Calculated properties

## AlGa₃P₄ (space group P4̄2m), Ge-for-P substitution, under +2.4% of biaxial strain in the (001) plane, 1 in 16
DFT (PBEsol) results
cell parameter a: 5.576 angstrom
c: 5.349 angstrom
avg. dopant–NN distance (4 neighbors): 2.423 angstrom
relative change in mean atomic volume: 0.444 %

## TiNbGe₂Si₂ (space group C2), W-for-Nb substitution, 25% W
DFT (PBEsol) results
cell parameter a: 4.848 angstrom
unit-cell edge length b: 8.410 angstrom
c: 4.961 angstrom
avg. dopant–NN distance (10 neighbors): 2.709 angstrom
relative change in mean atomic volume: -0.876 %

## PbSnSSe (space group R3m)
DFT (PBE) results
cell parameter a: 4.265 angstrom
c: 21.02 angstrom

## IrCoNiAl3 (space group P4mm)
DFT (PBEsol) results
cell parameter a: 2.914 angstrom
c: 8.592 angstrom

## SiGe (space group Cmc21), Ga substituting for Si, under +2.4% of biaxial strain in the (10-10) plane, 6.25% Ga
DFT (PBEsol) results
cell parameter a: 4.007 angstrom
unit-cell edge length b: 6.684 angstrom
c: 6.618 angstrom
avg. dopant–NN distance (4 neighbors): 2.462 angstrom
relative change in mean atomic volume: -0.363 %

## Sc₃InN₄ (space group I4/mmm), Sn-for-In substitution, 1 in 4
DFT (PBE) results
cell parameter a: 4.564 angstrom
c: 9.152 angstrom
avg. dopant–NN distance (6 neighbors): 2.269 angstrom
relative change in mean atomic volume: -0.159 %

## Mg₂PCl (space group P6̄m2)
DFT (PBEsol) results
cell parameter a: 4.481 angstrom
c: 5.163 angstrom
mass density: 2.127 g/cc
⟨d_NN⟩: 2.582 angstrom
mean separation ⟨d⟩ between chlorine and its 5 closest neighbors: 2.585 angstrom

## CuAu-ordered Ga₂PAs (space group P4̄m2)
DFT (PBE) results
cell parameter a: 3.978 angstrom
c: 5.628 angstrom

## Li₂RhGa (space group I4̄m2), under -3% of biaxial strain in the (001) plane
DFT (PBEsol) results
cell parameter a: 4.057 angstrom
c: 6.180 angstrom

## orthorhombic chromium monoboride
DFT (PBEsol) results
cell parameter a: 2.893 angstrom
unit-cell edge length b: 7.773 angstrom
c: 2.894 angstrom
mass density: 6.410 g/cc
⟨d_NN⟩: 1.953 angstrom
shortest nearest-neighbor distance: 1.767 angstrom
experimental value: a = 2.969, b = 7.858, c = 2.932 Å (diffraction, on the paper's own axes), density 6.17 g/cm³ (orthorhombic)

## HfTaSe₂Te₂ (space group Pm)
PBE+D3(BJ) results
cell parameter a: 6.332 angstrom
unit-cell edge length b: 3.647 angstrom
c: 6.357 angstrom
mass density: 8.739 g/cc
⟨d_NN⟩: 2.680 angstrom
lattice angle β of the conventional cell: 90.01 deg

## InGa₃Al₂N₆ (space group P3m1)
DFT (PBE) results
cell parameter a: 3.242 angstrom
c: 15.90 angstrom

## PbGe (space group F4̄3m)
DFT (PBE) results
cell parameter a: 6.444 angstrom

## RuPdSi₄ (space group R3̄m)
DFT (PBE) results
cell parameter a: 4.029 angstrom
c: 20.09 angstrom

## Li2MgSi (space group P-43m)
DFT (PBEsol) results
cell parameter a: 6.318 angstrom

## Cd₆Te₅Se (space group P31m)
DFT (PBE) results
cell parameter a: 8.011 angstrom
c: 7.585 angstrom
mass density: 5.482 g/cc
⟨d_NN⟩: 2.793 angstrom
mean separation ⟨d⟩ between cadmium and its 4 closest neighbors: 2.838 angstrom

## NbVO₅ (space group Cm), Ta-for-Nb substitution, 1 in 4
DFT (r2SCAN) results
cell parameter a: 12.30 angstrom
unit-cell edge length b: 3.709 angstrom
c: 4.008 angstrom
avg. dopant–NN distance (6 neighbors): 1.996 angstrom
relative change in mean atomic volume: -0.393 %

## SiC (silicon carbide) (space group Pm), N-for-C substitution (site 2 of 6), 1 in 12
DFT (r2SCAN) results
cell parameter a: 5.620 angstrom
unit-cell edge length b: 3.094 angstrom
c: 7.750 angstrom
avg. dopant–NN distance (4 neighbors): 2.272 angstrom
relative change in mean atomic volume: 3.070 %

## SrAl₄ (space group I4/mmm)
DFT (PBEsol) results
cell parameter a: 4.417 angstrom
c: 11.20 angstrom
mass density: 2.971 g/cc
⟨d_NN⟩: 2.783 angstrom
shortest nearest-neighbor distance: 2.594 angstrom
experimental value: a = 4.46 Å (BaAl4 type (D1_3), X-ray diffraction), density 2.948 g/cm³ (X-ray density)

## TiMoN2 (space group P-6m2), Nb substituting for Ti, 11.1% Nb
DFT (r2SCAN) results
cell parameter a: 2.866 angstrom
c: 5.587 angstrom
avg. dopant–NN distance (6 neighbors): 2.201 angstrom
relative change in mean atomic volume: 0.613 %

## Mg₅ZnSe₆ (space group P4/mmm), In-for-Zn substitution, 1 in 4
DFT (PBEsol) results
cell parameter a: 3.843 angstrom
c: 16.39 angstrom
avg. dopant–NN distance (6 neighbors): 2.807 angstrom
relative change in mean atomic volume: 1.304 %

## Zr₃CN (space group R3̄)
DFT (PBEsol) results
cell parameter a: 5.653 angstrom
c: 15.79 angstrom

## wurtzite copper(I) chloride (space group P6₃mc)
DFT (PBE) results
cell parameter a: 3.819 angstrom
c: 6.325 angstrom
mass density: 4.115 g/cc
⟨d_NN⟩: 2.333 angstrom
shortest nearest-neighbor distance: 2.333 angstrom
experimental value: a = 3.91, c = 6.42 Å (high-temperature form, above 412 C); CuCl (phase not stated): density 4.14 g/cm³ (cubic crystals)

## W (tungsten) (space group Im3̄m), Mo on a lattice site, 1 in 32
DFT (PBE) results
cell parameter a: 3.183 angstrom
avg. dopant–NN distance (8 neighbors): 2.754 angstrom
relative change in mean atomic volume: -0.061 %